Calculated properties

At the GGA-PBEsol level, Mg₄HgSTe₄ (R3m) shows a volume of 31.3 Å^3/atom.

At the vdW-DF3-opt2 level, rock-salt indium nitride (remark: without LO-TO splitting) shows a maximum zone-center phonon frequency (no LO-TO splitting) of 264 1/cm. In experiments on InN (F-43m), the highest zone-centre phonon is 457 cm⁻¹ (film, Raman scattering).

At the r²SCAN level, HgCdSTe (P3m1) shows a lattice parameter a of 4.398 Å, a lattice constant c of 7.237 Å, a ρ of 6.474 g/cm3, an average nearest-neighbor distance ⟨d_NN⟩ of 2.636 Å and an avg. distance from Hg to its 4 NNs of 2.733 Å.

According to GGA-PBEsol, SrMnCuP₂ (I-4m2) (remark: not the ground state) has a transverse acoustic velocity v_T in polycrystalline form of 2.736 km s⁻¹ and an elastic-constant Debye temperature T_D of 349.9 K.

According to GGA-PBEsol, half-Heusler MnCoTe (uniaxial [111] strain of -3%) has a lowest q = 0 optical phonon frequency ν_opt (minus sign if imaginary) of 187.8 1/cm.

At the MS-PBEl level, SrAs2Se4 (P1) shows a volume of 31.8 Å^3/atom.

At the GGA-PBEsol level, SrCuSn (P4/nmm) shows a volume of 25.1 Å^3/atom.

According to HSEsol, Sc₂MgZn (P4/mmm) (same cell size and shape as Sc₂AgZn) has a computed band gap of 0.00 eV.

According to r2SCAN+D3(BJ), hexagonal Sb2Te (P-3m1) (+3% biaxial strain in the (0001) plane) has a volume of 32.4 Å^3/atom.

According to r2SCAN+rVV10, LiAs₃O₈ (C2/m) has a computed band gap of 1.93 eV.

According to r²SCAN, ZrN (zirconium nitride) (P-62m) (+2.4% biaxial (0001) strain at constant perpendicular cell length) has an average nearest-neighbor distance ⟨d_NN⟩ of 2.250 Å, a shortest Zr–X distance (X in the first shell) of 2.227 Å and a distance from Zr to its farthest first-shell neighbor of 2.296 Å.

According to SCAN0, BaSrLaRuO₆ (R3) (uniaxial [11-20] strain of -1.5%) (remark: not the ground state) has a magnetic moment per atom of 0.30 μB per atom.

At the optB88-vdW level, Cd₂OTe (I-42d) ((001) in-plane biaxial strain of +1.5%) shows an electronic DOS in a window of about ±0.2 eV centered on the Fermi energy of 0.155 states/eV per atom.

According to GGA-PBEsol, TiNb₅ (P-6m2) (remark: doubtful: the cell and its end members may not have kept one structure) has a ΔE_mix vs. P6/mmm Ti and P6/mmm Nb of 8.399 meV atom⁻¹.

At the GGA-PBEsol level, Hf₂TaNbC₄ (Pmm2) shows a formation energy from the elements of -0.85 eV/atom.

At the r2SCAN+D4 level, Rb₄HClBr₂ (P2/m) shows a volume of 36.6 Å^3/atom.